With DFT (r2SCAN), we obtain for the (010) surface of Ti13Ga3B20 in Pmmm a work function of 4.04 eV. With DFT (r2SCAN), we obtain for orthorhombic V4N3 in Pbam an energy of formation of -1.09 eV/atom. With hybrid DFT (HSE06), we obtain for Pb2ReO4 in Pbam a calculated least direct gap of 1.36 eV. With DFT (r2SCAN), we obtain for tetragonal Cu2SiO4 in I4_1/a a volume of 11.1 Å³/atom. Calculations on orthorhombic GaAlTe2 in Cmc2_1 with DD-RSH-CAM with spin-orbit coupling yield a calculated excess of the least direct gap over the band gap by DD-RSH-CAM of 0.00 eV. Calculations on ZrAsF in P2 with r²SCAN+rVV10 yield a calculated band gap of 0.00 eV. Calculations on orthorhombic Ti3PtP2 in Pmn2_1 with r²SCAN+rVV10 yield a net moment of 0.00 μB/atom. With DFT (r2SCAN), we obtain for monoclinic La2Sc4O9 in C2/m a net moment of 0.00 μB/atom. With diffusion Monte Carlo on cohesion (with LDA's fixed nodes, against r²SCAN+rVV10), we obtain for common salt (NaCl) a correction by diffusion Monte Carlo to the cohesive energy of -0.04 eV per atom. Calculations on rhombohedral KSiB3 in R-3m (ion: K, by: vacancy, directions: 1) with a search for hops corrected in HSE06 (with a learned potential, which alone relaxed some or all structures) yield a migration barrier for K by vacancies along the easiest path, by HSE06 of 1.27 eV. With r²SCAN+U, we obtain for BaVO3 in I4/mcm a calculated band gap of 0.40 eV. Calculations on orthorhombic SrHgNb2O7 in Imma with G0W0 from r²SCAN yield a calculated excess of the least direct gap over the band gap by G0W0, before the exciton of 0.39 eV. With DFT (r2SCAN), we obtain for rhombohedral Nb2FeC in R-3m a net moment of 0.56 μB/atom. Calculations on hexagonal Hf6Nb2Mn11 in P-6m2 (double counting: fixed, bands: r2scan, kelvin: 600) with r²SCAN+DMFT at 600 K with a fixed double counting yield a magnetic ions' share of the states at the poorer edge of the gap by DMFT, taken as 0 if there is no gap or a wide band sets it of 0.00 %. Calculations on tetragonal RbBeSb in P4/nmm with DFT (r2SCAN) yield a volume of 28.0 Å³/atom. With DFT (PBEsol), we obtain for orthorhombic FeSi2P3 in Imm2 a largest atomic moment of 1.52 μB, a magnetisation of 0.00 T, a size of the spin polarisation at Fermi level of 0.00 % and a lead of parallel spins over the best other order of -66 meV per magnetic atom. With r²SCAN+rVV10, we obtain for Rh2Si2Se in P21 an energy of formation of -0.68 eV/atom. Calculations on tetragonal yttrium sesquioxide (Y2O3) in I-42d with DD-r²SCANH with spin-orbit coupling yield an excess of the least direct gap over the band gap by DD-r2SCANH of 0.14 eV. Calculations on monoclinic strontium titanium trioxide (SrTiO3) in C2/c with DFT (r2SCAN) yield a volume of 15.8 Å³/atom. In experiments on SrTiO3 (Pm-3m), the volume is 11.91 Å³/atom (diffraction). Calculations on rhombohedral CoGa2VTe6 in R-3m with r²SCAN+rVV10 yield a volume of 27.2 Å³/atom. Calculations on CuRuO3 in P2/m with DFT (r2SCAN) yield a volume of 10.7 Å³/atom. With DFT (r2SCAN), we obtain for triclinic ZrB8 in P-1 a net moment of 0.00 μB/atom. With DFT (r2SCAN), we obtain for ClF5 in Pnma a net moment of 0.00 μB/atom. Calculations on orthorhombic LaGaTcO5 in Pbam with DFT (r2SCAN) yield a net moment of 0.00 μB/atom.